## AgMg3Pt12 in P4/mmm, neutral magnesium on the platinum site (Mg_Pt) (site 3 of 5), 32-atom supercell
DFT (PBEsol) results
D(E) averaged from about 0.4 eV below to about 0.4 eV above EF: 0.732 states/eV per atom

## BC3Sc3, (110)-oriented film, ≈12-Å-thick layer with the outermost Sc substituted by Hf, indices in the ordered crystal's lattice basis
DFT (PBEsol) results
E_vac − EF: 3.73 eV

## C2GaGeMo4 in P-6m2
vdW-DF3-opt1 results
D(E) averaged from about 0.2 eV below to about 0.2 eV above EF: 0.542 states/eV per atom

## BaInPd (001) surface in P213, thickness t = 10.7 Å
r2SCAN meta-GGA results
E_vac − EF: 3.15 eV

## BaSi2 in P6/mmm
DFT (PBEsol) results
length of lattice vector a: 4.089 Å
lattice parameter c: 4.998 Å
expt.: a = 4.39, c = 4.83 Å (diffraction)

## BaCa2Mg2Sn2 in R-3m, lead on the magnesium site (Pb_Mg), 1 out of 8
HSE06 hybrid DFT results
substitution energy: 0.39 eV

## Co4NiPt in Pmm2
MACE-MPA-0 (machine-learned potential) results
volume: 11.9 Å^3/atom

## N2Sn (001) surface in Pa-3, thickness t = 5.1 Å
HSE06 hybrid DFT results
mean NN distance: 1.678 Å
film thickness (nucleus to nucleus): 3.473 Å
shortest interatomic distance: 1.462 Å

## I5KNa4 in Immm
r²SCAN+D3(BJ)-ATM results
hole eff. mass (directional harmonic avg.): 0.876 m_e

## LaScVAsO8 in I-4m2
PET-MAD-S 1.6 (machine-learned potential) results
Hill-averaged shear modulus GH: 47.73 GPa
Hill Young's modulus EH: 126.9 GPa
elastic constant C11: 213.8 GPa
elastic constant C12: 47.57 GPa
elastic constant C13: 82.72 GPa
elastic constant C33: 290.5 GPa

## Al2As6Ga6NP in Amm2
PET-OMat-S (machine-learned potential) results
volume: 21.3 Å^3/atom

## TaWCr2 in Fm-3m, (110) surface, 8.6 Å film
r²SCAN+rVV10 results
E_vac − EF: 4.88 eV

## Hf2RuSi2 in P4/mbm, neutral interstitial silicon (Si_i), 30-atom supercell, elemental reference states
DFT (PBEsol) results
energy of formation: 1.00 eV

## Sr6InAl in I4/mmm, (100) surface, 5.7 Å film
r2SCAN meta-GGA results
remark: doubtful
D(E) averaged from about 0.2 eV below to about 0.2 eV above EF: 0.810 states/eV per atom

## HfI6Na2 in R-3
mBEEF results
remark: doubtful
electron effective mass m*: 1.83 m_e

## PdSnSe4 in P21/c
DFT (PBEsol) results
length of lattice vector a: 6.385 Å
cell parameter along the b axis: 6.331 Å
lattice parameter c: 6.876 Å
mass per unit volume: 6.464 g cm⁻³
mean NN distance: 2.530 Å
β (conventional cell): 91.00 °